First-principles data

Fe₂O₆PbSn (Fm-3m); LDA; magnetic moment 0.60 μB per atom
B₄CoFe₂Ni (Pm), applied [100]–[010] shear of +1.2%; PBEsol; magnetic moment 0.14 μB per atom
HgMnSeTe (P3m1); PBE; magnetic moment 1.25 μB per atom
L21 FeRu₂Si, constrained to the Ru₂GeSi lattice; RPBE; magnetic moment 0.99 μB per atom
FeMnNi (I4mm); PBEsol; magnetic moment 0.00 μB per atom
MnPt₆Si (P4/mmm); PBE (remark: not the ground state); magnetic moment 0.00 μB per atom
In₃Mn₂O₈Tl (R3m); r2SCAN; magnetic moment 0.01 μB per atom
Co3Fe (P4/mmm), on the lattice of Pt3Fe; PBEsol; magnetic moment 1.20 μB per atom
F₃FeO₉V₅ (Amm2); PBE+U; magnetic moment 0.67 μB per atom
Co₂O₄Ru (Imma), [010] axis strained by +2%, remaining dimensions unchanged; PBE; magnetic moment 0.38 μB per atom
double perovskite Ba₂CaO₆Os, biaxially strained by +1.5% in the (111) plane; revPBE; magnetic moment 0.20 μB per atom
CoTi (Pm-3m); PBE; magnetic moment 0.44 μB per atom
Co₄NbTi (F-43m), biaxially strained by -1.5% in the (001) plane; PBE; magnetic moment 0.20 μB per atom
LaCrSb3 (Pbcm); PBE; magnetic moment 0.48 μB per atom; vs observed: saturation moment per atom = 0.324 μB (single crystal, SQUID magnetization)
Fe₂MnNi₃ (P4/mmm); PBE; magnetic moment 1.56 μB per atom
Co₃FeMnPd₃ (Pmmm), applied [100]–[001] shear of +3%; optB88-vdW; magnetic moment 1.36 μB per atom
Hf9W4Ni (P63/mmc); PBE; magnetic moment 0.00 μB per atom
Co₂Ru (P-3m1); PBEsol (remark: not the ground state); magnetic moment 0.86 μB per atom
ReSe₈TaW₂ (Pmm2), [001] axis strained by +1.6%, remaining dimensions unchanged; PBE+D3(BJ); magnetic moment 0.01 μB per atom
CsCl-type CdNd, biaxially strained by +1% in the (110) plane; PBE; magnetic moment 1.99 μB per atom
AgCrP₂Se₆ (C2); LDA; magnetic moment 0.30 μB per atom
Co₄TiW (F-43m); PBEsol; magnetic moment 0.21 μB per atom
As₂CaCoNi (I-4m2), biaxially strained by +2% in the (110) plane; PBEsol; magnetic moment 0.17 μB per atom
RhCoIr2 (C2/m); r2SCAN (remark: not the ground state); magnetic moment 0.59 μB per atom
Mn₃NZn (Pm-3m); BLYP (remark: not the ground state); magnetic moment 1.75 μB per atom
AgCoF₆K₂ (Fm-3m); PBEsol; magnetic moment 0.28 μB per atom
Fe₂Mn₃Ni₅ (P4/mmm), biaxially strained by +0.75% in the (001) plane; PBE; magnetic moment 1.99 μB per atom
Fe3GaB (Pm-3m), spins ferromagnetic; SCAN; magnetic moment 1.21 μB per atom
LiFeP2O7 (P21), -2% uniaxial strain along [001]; PBE (remark: not the ground state); magnetic moment 0.45 μB per atom
CoNi₆Pt (P4/mmm); PBEsol; magnetic moment 0.73 μB per atom
Br₃N₃Ni₂Sc₂ (P-6m2); LDA; magnetic moment 0.06 μB per atom
Co₂NiPd (P-6m2); PBEsol; magnetic moment 1.15 μB per atom